According to r²SCAN+D3(BJ), the titanium chloride TiCl4 (space group P2/c) (remark: doubtful) has a directionally averaged hole effective mass (harmonic mean) of 1.440 m_e.
At the PET-OMat-S (machine-learned potential) level, the ruthenium platinum cobalt silicide RuPtCo4Si6 (space group I-42m) (remark: without LO-TO splitting) shows a highest-frequency Γ mode without LO–TO splitting of 396 cm^-1.
At the PET-OMat-S (machine-learned potential) level, AuMnV2O7 (space group C2) shows a softest optical mode frequency at q = 0 (negative if unstable) of 82.45 cm^-1.
According to r2SCAN, PtCoO2 (space group R-3m) (-3% uniaxial strain along [11-20]) has a lattice constant c of 17.92 Å, a calculated density of 11.73 g/cm³, an avg. NN distance r_NN of 1.915 Å, a smallest first-neighbour distance of platinum of 2.004 Å, a distance from Pt to its farthest first-shell neighbor of 2.004 Å and a strain averaged over the two transverse directions of 0.791 %. In experiments on unstrained PtCoO2 (delafossite 3R, R-3m), c = 17.808 Å (300 K, hexagonal setting, x-ray diffraction).
At the WC level, AlGaPSb (space group Pmm2) ((010) biaxial strain, ε = +2%) shows a calculated bandgap of 0.00 eV.
At the GW (G₀W₀@PBE) level, ferroelectric NbLiO3 (space group R3c) shows a calculated bandgap of 5.01 eV. In experiments on NbLiO3 (R3c), the optical gap is 3.81 eV (powder, direct allowed Tauc fit, UV-Visible Tauc plot).
At the PBE level, the Ru-Ni-Al compound RuNi6Al (space group P4/mmm) shows a V/N of 11.6 Å³/atom.
According to PBEsol, a sheet of SnZnTe2 (remark: doubtful) has a CBM depth below vacuum of 4.69 eV.
At the MACE-MPA-0 (machine-learned potential) level, PtFe5 (space group Cmmm) shows a V/N of 12.7 Å³/atom.
According to revTPSS, Sr3AsSb (space group Pm-3m) (pressurized to 2 GPa) has a directionally averaged hole effective mass (harmonic mean) of 0.110 m_e.
According to PBEsol, ordered CoGe0.4Si0.6 (space group C2/m) ((001) biaxial strain, ε = -0.75%) has a magnetization M of 0.19 μB/atom.
According to LDA, ordered Ga0.125Al0.875P (space group Pm) has a calculated bandgap of 1.68 eV.
At the PBEsol level, the Ti-Mo-Co compound Ti3Mo3Co7 (space group R3m) ((11-20) biaxial strain, ε = +1.5%) shows a V/N of 12.5 Å³/atom.
At the LDA level, ordered Sb2S1.5Te1.5 (space group Immm) shows a length of lattice vector a of 3.802 Å, a b lattice parameter of 5.928 Å, a lattice constant c of 22.72 Å, a calculated density of 6.263 g/cm³ and an avg. NN distance r_NN of 2.820 Å.
According to LDA, the potassium bismuth oxide KBiO2 (space group P4mm) has a directionally averaged hole effective mass (harmonic mean) of 1.374 m_e.
At the PBE level, the osmium germanide OsGe (space group P2_13) ((111) biaxial strain, ε = +0.8%) shows a V/N of 15.3 Å³/atom.
According to SevenNet-l3i5 (machine-learned potential), Sc2ZnPb (space group P4/mmm) has a softest optical mode frequency at q = 0 (negative if unstable) of 74.00 cm^-1.
According to GW (G₀W₀@PBE), FeB2 (space group Pnma) (-1% biaxial strain in the (010) plane) has a calculated minimum direct band gap of 0.748 eV.
At the PBE level, the Fe-Co-Pd-Ni compound Fe7Co3Pd3Ni (space group P4mm) ((001) biaxial strain, ε = +3.6%) shows a largest local magnetic moment (spin contribution) of 3.067 Bohr magnetons, an elastic strain energy of 10.62 meV atom⁻¹ and a mean in-plane stress (negative in compression) of 2.913 GPa.
According to HSE03, cubic BaTiO3 (space group Pm-3m) (+3% uniaxial strain along [111]) has a calculated bandgap of 2.80 eV. When unstrained BaTiO3 (Pm-3m) is measured, the band gap is 3.41 eV (thermal gap from high-temperature equilibrium conductivity (above 600 C), conductivity minimum vs PO2).
At the PBEsol level, GaBNSb (space group R3m) shows a V/N of 15.0 Å³/atom.
According to LDA, Ag2In (space group Cm) (+1.2% biaxial strain in the (001) plane) has a density of electronic states g(E) within roughly 0.2 eV on either side of the Fermi level of 0.224 states/eV per atom, an elastic strain energy of 2.402 meV atom⁻¹ and a mean in-plane stress (negative in compression) of 1.691 GPa.
At the LAK level, Al3PAs2 (space group I-4m2) shows a V/N of 22.6 Å³/atom.
According to LDA, a freestanding sheet of GeSb2S2Te2 (isotropic in-plane strain of +1.6%) has a directionally averaged hole effective mass (harmonic mean) of 1.385 m_e, an elastic strain energy of 4.155 meV atom⁻¹ and an avg. in-plane σ_2D (tension > 0) of 2.049 N/m.